Experiment gives C18H10S2 (P21/c) a volume of 10.55 Å³/atom (120 K, diffraction). Calculations on C18H10S2 [P21/c] with DFT (LDA) yield an atomic volume of 9.6 Å3/atom.

Calculations on NpI3 [P63/m] with DFT-r2SCAN (remark: not the ground state; doubtful; without LO-TO splitting) yield a top zone-centre optical mode of 117 cm⁻¹.

With AM05, we obtain for ScPtPd2 [P4/mmm] a density of states N(E) averaged over approximately E_F ± 0.2 eV of 0.781 states/eV per atom and an average Fermi velocity of 3.527 10⁵ m/s.

With optB88-vdW, we obtain for Ga2Co3Mn [P-3m1] (at 3 GPa) a density of states N(E) averaged over approximately E_F ± 0.4 eV of 0.628 states/eV per atom, a DOS spin polarization near E_F of 40.08 % and a maximum site-projected spin moment of 2.834 Bohr magnetons.

With DFT-r2SCAN, we obtain for Ga2CdZn3N2O4 [P1] (under uniaxial strain of -0.75% in the [100] direction) a directionally averaged hole effective mass (harmonic mean) of 0.610 m₀, an energy relative to the unstrained structure of 0.466 meV per atom and an axial stress under uniaxial loading (tensile positive) of -1.492 GPa.

Calculations on RhAuO2 [R-3m] (under +1.8% shear between [1-100] and [0001]) with DFT-PBEsol yield an onset of the high-absorption region (α ≥ 10/μm) of 1.216 eV, an optical reflectance for 589 nm light of 39.22 %, a real refractive index (589 nm) of 3.065, an absorption index k at 589 nm of 1.909, a real refractive index (193 nm) of 1.866 and an absorption index k at 193 nm of 1.309.

With evGW0@r²SCAN, we obtain for Hg3MgS4 [R3m] (+0.8% (0001) biaxial strain) a calculated band-gap energy of 0.77 eV.

Calculations on Bi2InTe4 [R3m] (R3m-ordered, unlike-pair fraction 30%) with PET-OMat-S (machine-learned potential) (remark: doubtful: it includes the strain energy of another functional's geometry) yield a ΔH_f of -0.23 eV atom⁻¹.